Simulation summary

Within v2-sregTM, Pt2Pd9Cu [P4/mmm, #123] is found to have a N(E) within ~0.4 eV of E_F of 1.503 states/eV per atom. Within HSE12, In2SnO5(001) surface [Cmcm, #63] (t_film = 10.5 Å) is found to have a calculated band gap E_g of 3.53 eV. Within HSE06 hybrid DFT, S substituting for O in zircon-type LuVO4 [I41/amd] (1 in 24) is found to have a calculated maximum bandgap in the neighbourhood of the Fermi energy of 3.514 eV and a calculated energy gap between occupied and unoccupied states of 3.514 eV. Measurements on undoped LuVO4 (I41/amd) find a band gap of 3.87 eV (luminescence excitation spectra). Within DFT (PBEsol), RbPS3(110) surface [Immm, #71] (t_film = 5.4 Å) is found to have an E_vac − E_CBM of 3.27 eV. cotunnite-type europous chloride was studied in r2SCAN meta-GGA, where its magnetic moment per atom equals 2.33 μB/atom. Within DFT (PBEsol), orthorhombic YFO(001) surface [Pnma, #62] (t_film = 5.1 Å) is found to have a N(E) within ~0.2 eV of E_F of 0.386 states/eV per atom, a spin polarisation in the vicinity of the Fermi level of -49.57 % and a highest spin moment of any atom of 2.719 μB. The (010) surface of TaRh2 [Cmcm] (11.9 Å film) was studied in r2SCAN+D3(BJ)-ATM+SOC, where its calculated band gap E_g equals 0.00 eV. Ru at the Al position (site 1 of 2) in D022 tantalum trialuminide (1 in every 27 substituted) was studied in HSE06 hybrid DFT, where its N(E) within ~0.4 eV of E_F equals 0.236 states/eV per atom. Within r2SCAN meta-GGA, the (100) surface of TaNb3C2 [Pmn21] (6.1 Å film) is found to have a N(E) within ~0.2 eV of E_F of 0.712 states/eV per atom. Within BEEF-vdW, a neutral Mg vacancy in MgPt6Bi [P4/mmm, #123] (32-atom supercell, referenced to the pure elements) (remark: doubtful: it includes the strain energy of another functional's geometry) is found to have a ΔE_f of 2.91 eV. A neutral Pt-on-Ge antisite defect (site 2 of 3) in Ca2NbPt3Ge4 [P-4m2, #115] (30-site supercell) was studied in PBEsol+DMFT, where its maximum long-time d-shell magnetic moment in the paramagnetic phase equals 0.188 μB and its max. d-shell μ_inst equals 1.780 μB. Sr3Mg2 [P4/mmm, #123] was studied in AM05, where its mean atomic volume equals 38.2 A^3/atom. Within MACE-MPA-0 (machine-learned potential), Pd substituting for Sn in fluorite-type PtSn2 [Fm-3m] (1 in 16) is found to have a substitutional energy of -0.16 eV. Within r2SCAN+D3(BJ)-ATM, N at the O position (next to 1 Hf and 1 Zr) in Ba3Hf2ZrO9 [P-3m1, #164] (1 in every 18 substituted) is found to have a net spin magnetic moment per cell of 1 μB and a highest spin moment of any atom of 0.699 μB. TaTi3Ru4 [Im-3m, #229] was studied in r2SCAN meta-GGA, where its ρ_calc equals 10.22 g/cm^3, its nearest-neighbor distance averaged over all atoms equals 2.679 Å, its cell length a equals 6.187 Å, its mean nearest-neighbour (NN) distance of titanium for a coordination number of 8 equals 2.679 Å and its mean nearest-neighbour (NN) distance of tantalum for a coordination number of 8 equals 2.679 Å. LaCrS3 [Pnma, #62] was studied in PBEsol+DMFT, where its maximum long-time d-shell magnetic moment in the paramagnetic phase equals 3.118 μB and its max. d-shell μ_inst equals 3.330 μB. Within BEEF-vdW, Cd3Zn3S4Se2 [Cm, #8] is found to have a mean atomic volume of 24.5 A^3/atom. Within PET-OMat-S (machine-learned potential), a neutral Pd vacancy (site 3 of 4) in TiMoPd6 [Pmm2, #25] (32-atom supercell, referenced to the pure elements) is found to have a ΔE_f of 1.99 eV. SrCa4Au2(100) surface [P21/m, #11] (t_film = 7.6 Å) was studied in HSE06 hybrid DFT, where its E_vac − E_F equals 3.01 eV. A (001) thin film of TiCo (film thickness ~8 Å) was studied in HSE06 hybrid DFT, where its N(E) within ~0.2 eV of E_F equals 0.380 states/eV per atom. Within BEEF-vdW, CoNi2(001) surface [I41/amd, #141] (t_film = 15.5 Å) (remark: doubtful: it includes the strain energy of another functional's geometry) is found to have a specific surface energy of 2.41 J/m^2. Within r2SCAN meta-GGA, P substituting for S in MgCu2SiS2Se2 [C2] (1 in 8) is found to have a substitutional energy of 1.63 eV. S at the O position (next to 1 Nb and 2 Sc) in wolframite-type scandium orthoniobate (1 in every 16 substituted) was studied in DFT (PBEsol), where its substitutional energy equals 4.24 eV. V5Mn6Ge [Cmmm, #65] was studied in DFT (PBEsol), where its N(E) within ~0.4 eV of E_F equals 0.632 states/eV per atom, its spin polarisation in the vicinity of the Fermi level equals -14.21 %, its polycrystalline shear modulus in the Voigt-Reuss-Hill approximation equals 122.9 GPa, its E_Hill equals 317.4 GPa, its highest spin moment of any atom equals 0.273 μB and its Poisson's ratio (Voigt–Reuss–Hill average) equals 0.292.